Compound; Space group; Case; Theory; Remark; Result; experiment
orthorhombic ordered ZnS0.75Se0.25; Amm2, no. 38; Cl_Se, substitution level 1/4; PET-OMat-S (machine-learned potential); -; energy of substitution 0.2 eV; -
wurtzite ZnSe; P63mc; (10-10) surface, 10.5 Å film; DFT (LDA); -; CBM depth below vacuum 4.3 eV; ZnSe (F-43m): electron affinity 4.09 eV (approximate value)
SrSc2HfGe2; I4mm; -; SevenNet-l3i5 (machine-learned potential); -; "G_H 25.15 GPa; Young's modulus E in the Hill approximation 66.55 GPa; C11 88.58 GPa; C12 61.75 GPa; C13 41.41 GPa; C33 98.74 GPa"; -
monoclinic ordered GeS0.5Te0.5; Cm, no. 8; (010) face, thickness t = 9.9 Å; HSE03; -; valence band maximum below the vacuum level 4.9 eV; -
Hf2ZrSe5Te; P3m1; I substituting for Te, 1 in 4; r2SCAN+rVV10; doubtful; average DOS within approximately ±0.4 eV of the Fermi level 0.151 states/eV per atom; -
trigonal GaBP2; P3m1, no. 156; (11-20) face, thickness t = 7.0 Å; DFT-PBEsol; -; valence band maximum below the vacuum level 5.2 eV; -
orthorhombic Sc2In2AlN5 (scandium indium aluminum nitride); Imm2, no. 44; (010) face, thickness t = 6.8 Å; SevenNet-0 (machine-learned potential); -; E_surf 0.7 J m-2; -
spinel ZnAl2S4; -; v_Zn^{0}, 28-atom cell, μ_i = μ_i(pure element); SevenNet-0+D3(BJ) (machine-learned potential); -; energy of formation 2.8 eV; -
cubic intermetallic PbBi; Fm-3m, no. 225; (001) face, thickness t = 9.6 Å; DFT-PBEsol; -; calculated band-gap energy 0.0 eV; -
trigonal intermetallic Zr3Mn8Al; P3m1, no. 156; -; DFT-PBE; -; magnetic moment per atom 0.2 Bohr magnetons per atom; -
rhombohedral ordered Ta0.5Nb0.5C; R-3m, no. 166; (11-20) face, thickness t = 6.3 Å; DFT-PBE; -; work function Φ 4.2 eV; -
RhTe2; Pa-3; (001) surface, 6.4 Å film; DFT-r2SCAN; -; "average nearest-neighbor distance 2.631 Å; slab thickness between the outermost nuclei 4.878 Å; shortest interatomic distance 2.630 Å"; -
fluorite-type PbF2; -; (111) face, thickness t = 10.4 Å; DFT-HSE06; -; valence band maximum below the vacuum level 7.7 eV; -
monoclinic GaAlO3; -; (100) face, thickness t = 11.8 Å; PBE0@PBE; -; valence band maximum below the vacuum level 8.6 eV; -
orthorhombic Ge2N2O; Cmc2_1, no. 36; -; PET-OMat-S (machine-learned potential); -; atomic volume 14 A^3/atom; volume 13.68 Å³/atom (diffraction)
monoclinic HfVSe4 (hafnium vanadium selenide); P2/m, no. 10; free-standing 2D crystal, 2-layer; PBE+D3(BJ); -; "average DOS within approximately ±0.2 eV of the Fermi level 0.434 states/eV per atom; spin polarization near the Fermi level 75.17 %; maximum local spin moment 1.226 μ_B"; -
trigonal GaAl2N3 (gallium aluminum nitride); P-3m1, no. 164; (11-20) face, thickness t = 4.4 Å; PBEsol+D3; -; calculated band-gap energy 0.0 eV; GaAl2N3 (alloy, P63mc): band gap 4.87 eV (film, optical transmittance and reflectance)
Na3LiC2O6; Cm; -; DFT-PBEsol; -; atomic volume 11 A^3/atom; -
scheelite-type CaMoO4; I41/a; (001) surface, 11.3 Å film; DFT-PBEsol; -; valence band maximum below the vacuum level 7.4 eV; -
monoclinic La2ScInO6 (lanthanum scandium indium oxide); P2_1/c, no. 14; (010) face, thickness t = 8.6 Å; SevenNet-0 (machine-learned potential); -; E_surf 1.0 J m-2; -
cubic ordered Sn0.375Si0.625; P-43m, no. 215; -; GFN1-xTB (tight binding); -; bulk modulus B_0 73 GPa; -
orthorhombic ordered Ge0.8Sn0.2; Imm2, no. 44; -; DFT-PBE; -; calculated band-gap energy 0.0 eV; -
orthorhombic intermetallic CoPtNi; Imm2, no. 44; -; DFT-PBE; -; "average DOS within approximately ±0.2 eV of the Fermi level 0.965 states/eV per atom; average Fermi velocity 3.219 10⁵ m/s; spin polarization near the Fermi level -63.34 %; maximum local spin moment 1.966 μ_B"; -
Zn2SiO4 phase II; -; v_Si^{0}, periodic cell with 28 atoms; DFT-PBEsol; -; "calculated widest DOS gap near the Fermi level E_F 2.047 eV; calculated gap between the highest occupied and lowest unoccupied levels 0.115 eV"; undoped Zn2SiO4 (willemite, R-3): band gap 5.4 eV